First-principles data

r2SCAN+rVV10 predicts that ZrTeSeS [P21/m] has an orbital-resolved DOS at EF for Zr 4d (eV⁻¹ per Zr atom) of 0.055, an orbital-resolved DOS at EF for Te 5s (eV⁻¹ per Te atom) of 0.001, an orbital-resolved DOS at EF for Te 5p (eV⁻¹ per Te atom) of 0.12, an orbital-resolved DOS at EF for Se 4p (eV⁻¹ per Se atom) of 0.025 and an orbital-resolved DOS at EF for S 3p (eV⁻¹ per S atom) of 0.011. DFT-r2SCAN predicts that tetragonal perovskite KNbO₃ has a formation energy from the elements of -2.78 eV atom⁻¹. Experiment gives KNbO3 (orthorhombic perovskite, Amm2) a formation enthalpy of -1336 kJ/mol, or -2.769 eV/atom (powder, 298 K, oxide melt solution calorimetry with thermochemical cycle).